formula, symmetry, case, experimental value, theory, remark, result
Ba3CaS4, P4/mmm, -, -, DFT-r2SCAN, -, isotropic shear modulus μ (Hill approximation) 27.66 GPa; polycrystalline Young's modulus (Hill) 69.31 GPa; elastic tensor component C11 81.29 GPa; elastic tensor component C12 40.43 GPa; elastic tensor component C13 18.40 GPa
TlI-type tin(II) sulfide, -, "biaxial ε∥ = +2%, (001) plane", unstrained SnS (Pnma): volume 24.31 Å³/atom (diffraction), SCAN+rVV10, -, volume per atom 24.5 Å^3/atom
MgTiGa2, P4/mmm, -, -, DFT-PBEsol, -, lowest Γ-point phonon frequency excluding acoustic modes (imaginary reported as negative) 146.0 cm^-1
Ba2YAgO4, P4/mmm, -, -, DFT-HSE06, -, calculated bandgap 3.24 eV
Cs4MgCdPb2, C2/m, -, -, DFT-PBEsol, -, incompressibility 11 GPa
Ge2Bi2Te5, -, sheet, -, DFT (LDA), -, valence band maximum below the vacuum level 5.26 eV
Pt3SSe3Te2, Cm, "biaxial ε∥ = -1%, (001) plane", -, rev-vdW-DF2, -, volume per atom 22.6 Å^3/atom
C9H6FNO3S, P-1, -, -, HSE12s, -, calculated Eg^dir 4.052 eV
HfTi2S2Se4, P3m1, -, -, HSE06+D3(BJ), doubtful: it includes the strain energy of another functional's geometry, formation energy per atom -1.44 eV per atom
SnGe2SiO8, P-4, -, -, DFT-PBEsol, -, median energy of optical excitations 9.556 eV
L12 TiAl3, Pm-3m, -, "TiAl3 (I4/mmm): Poisson's ratio 0.18; TiAl3 (I4/mmm): Debye temperature 681 K (single crystal, 295 K, from elastic constants, ultrasonic velocities)", HSE03, -, elastic tensor component C44 80.48 GPa; isotropic Poisson ratio (VRH) 0.227; longitudinal wave speed cL in a polycrystal 7.896 km s⁻¹; transverse elastic wave velocity in the polycrystal 4.692 km s⁻¹; Debye temperature from elastic wave velocities 620.0 K
MgYNi4, F-43m, -, -, DFT-HSE06, -, N(E) within ~0.2 eV of EF 0.361 states/eV per atom
CoNi3GeSi3, R3, "biaxial ε∥ = -3%, (0001) plane", -, DFT-r2SCAN, -, (0001) out-of-plane strain 3.119 %
Rb6O2ClBr, Cmmm, on the lattice of K6O2ClBr, -, LAK, -, calculated bandgap 0.98 eV
NiPt, Amm2, under uniaxial strain of -0.5% in the [001] direction, "unstrained Pt0.5Ni0.5 (alloy, disordered fcc, Fm-3m): band gap 0 eV (a metal, no gap)", DFT-PBEsol, -, calculated bandgap 0.00 eV
Rb3NiO2, P42/mnm, "+2.25% [110] uniaxial strain, lateral dimensions fixed", -, SevenNet-0 (machine-learned potential), -, energy difference ΔE with respect to the unstrained lattice 1.562 meV atom⁻¹; uniaxial stress (tension positive) 0.825 GPa
rhombohedral KNbO3, R3m, "-4.5% biaxial strain in the (11-20) plane, other dimensions held", -, DFT-HSE06, -, calculated Eg^dir 4.243 eV; directional harmonic mean hole mass ⟨1/mh*⟩⁻¹ 1.355 m_e; energy difference ΔE with respect to the unstrained lattice 59.38 meV atom⁻¹; ⟨σ∥⟩ (tension positive) -19.75 GPa
Sn2S3Se, C2/m, "(001) in-plane biaxial strain of +2%, no out-of-plane cell relaxation", -, r2SCAN+D3(BJ), -, energy difference ΔE with respect to the unstrained lattice 5.917 meV atom⁻¹; ⟨σ∥⟩ (tension positive) 1.953 GPa
TaMnPd6, P-6m2, -, -, PBEsol+DMFT, -, largest paramagnetic-state d-shell local moment at long times 4.090 μB; instantaneous d-shell moment (maximum over sites) 4.165 μB
cubic Laves phase HfW2, -, -, volume 18.16 Å³/atom (diffraction), PET-MAD-S 1.6 (machine-learned potential), -, volume per atom 18.3 Å^3/atom
Pt5PbP, P4/mmm, -, -, DFT-r2SCAN, -, N(E) within ~0.2 eV of EF 0.328 states/eV per atom
tungsten(VI) oxytetrabromide, I4, "biaxial ε∥ = -2.25%, (001) plane", -, M11-L, -, calculated bandgap 1.43 eV
WRu8, I4/mmm, -, -, HISS, -, N(E) within ~0.2 eV of EF 0.847 states/eV per atom
FePdS2, P-6m2, in the VPdS2 lattice, -, DFT-PBEsol, -, N(E) within ~0.2 eV of EF 0.760 states/eV per atom; Fermi-surface average of vF 2.911 10⁵ m/s; spin polarization P close to the Fermi level -0.98 %; isotropic shear modulus μ (Hill approximation) 44.31 GPa; polycrystalline Young's modulus (Hill) 114.8 GPa; elastic tensor component C11 128.8 GPa